Calculated properties

[EAM (force field)] tetragonal Co₄Ni₅ (space group I4/mmm, tetragonal): G_VRH = 75.06 GPa, modulus of elasticity (Hill average) = 197.6 GPa, C11 = 307.0 GPa, C12 = 78.47 GPa, C13 = 152.0 GPa, C33 = 231.6 GPa
[PBEsol] orthorhombic Y₂RuPdZn (space group Imm2, orthorhombic): lowest Γ-point phonon frequency excluding acoustic modes (imaginary reported as negative) = 109.8 cm⁻¹
[MACE-MPA-0 (machine-learned potential)] Nb3CuN (space group Pm-3m): longitudinal wave velocity of the polycrystalline aggregate = 6.350 km s⁻¹, aggregate shear-wave velocity VS = 2.791 km s⁻¹, elastic-constant Debye temperature TD = 381.5 K
[PBEsol] tetragonal TaCu₂Al₃ (space group P4/mmm, tetragonal), constrained to the TaCu₂Zn₃ lattice: ρ0 × λ (∥ c) = 14.79 10⁻¹⁶ Ω m²
[LAK] cubic ScZr₃O (space group Pm3̄m, cubic): electronic density of states near the Fermi level (within about 0.2 eV) = 0.996 states/eV per atom
[PET-OMAD-S (machine-learned potential)] Sn5Ge4Pb3 (space group P3m1): B0 = 41 GPa
[r2SCAN] A15 Cr₃Si: mean atomic volume = 11 Å3/atom; vs lab value: volume 11.81 Å³/atom (diffraction)
[LDA] monoclinic Al₂BiAsTe₄ (space group P2/m, monoclinic) (remark: without LO-TO splitting): maximum zone-center phonon frequency (no LO-TO splitting) = 235 cm⁻¹
[r2SCAN] rhombohedral PtS (space group R3m, rhombohedral): electronic density of states near the Fermi level (within about 0.2 eV) = 0.365 states/eV per atom
[PBEsol] tetragonal Rb₅AuI₄ (space group I4/mmm, tetragonal): lowest Γ-point phonon frequency excluding acoustic modes (imaginary reported as negative) = 12.99 cm⁻¹, average high-frequency dielectric constant = 3.023, directionally averaged long-wavelength refractive index = 1.739, optical anisotropy Δn (ne − no) = -0.005
[r2SCAN] orthorhombic SrCdO₂ (space group Pnma, orthorhombic) (remark: doubtful): static dielectric constant κ = 15
[PET-OMAD-S (machine-learned potential)] otavite (CdCO3) (space group R-3c), at 4.5 GPa: mean atomic volume = 11 Å3/atom; vs lab value: CdCO3 (R-3c) at ambient pressure: volume 11.39 Å³/atom (diffraction)